First-principles data

TiGeSi [Cmcm] by r2SCAN → bulk modulus 124 GPa
Cr2Ir2C (chromium iridium carbide) [R-3m] by PBEsol → bulk modulus 345 GPa
Mn3Nb6O11 (manganese niobium oxide) [P-3m1] by r2SCAN → bulk modulus 196 GPa
Mg2Pd5 intermetallic [C2/c] by r2SCAN → bulk modulus 134 GPa
C14 ZrAl2 [P63/mmc] by r2SCAN → bulk modulus 122 GPa
phi-Mn3Al10 by r2SCAN → bulk modulus 102 GPa
Rb2Ge2Se5 [C2/c] by r2SCAN+rVV10 → bulk modulus 15 GPa
Hg3In2Se6 (mercury indium selenide) [R3] by r2SCAN+rVV10 → bulk modulus 34 GPa
V6Mo5Al intermetallic [Immm] by r2SCAN → bulk modulus 221 GPa
AgSn3Te4 (silver tin telluride) [Pm-3m] by r2SCAN+rVV10 → bulk modulus 51 GPa
Sm4Cd3 intermetallic [I4/mmm] by r2SCAN → bulk modulus 47 GPa
Mn2Pt5Ga intermetallic [Pbam] by r2SCAN → bulk modulus 206 GPa
Fe2Ni3 [C2/m] by r2SCAN → bulk modulus 200 GPa
YMnNi4 intermetallic [F-43m] by r2SCAN → bulk modulus 147 GPa
CrVO4-type InPO4 [Cmcm] by r2SCAN → bulk modulus 101 GPa [observed: bulk modulus = 97 GPa (powder, synchrotron XRD in a diamond anvil cell)]
Suzuki-type Li6MgBr8 [Fm-3m] by r2SCAN+rVV10 → bulk modulus 27 GPa
paraelectric hexagonal YMnO3 by r2SCAN → bulk modulus 174 GPa
FeInSn intermetallic [Fddd] by r2SCAN → bulk modulus 75 GPa
cubic AlP by r2SCAN+rVV10 → bulk modulus 92 GPa [observed: bulk modulus = 95 GPa]
CaIn intermetallic [I4/mmm] by r2SCAN → bulk modulus 38 GPa
C14 MgCo2 [P63/mmc] by r2SCAN → bulk modulus 123 GPa
SrMnSnS4 [Fdd2] by r2SCAN+rVV10 → bulk modulus 40 GPa
MgTa3Ru4 [Pmmm] by r2SCAN → bulk modulus 237 GPa
Li4FeSbO6 [C2] by r2SCAN+U → bulk modulus 105 GPa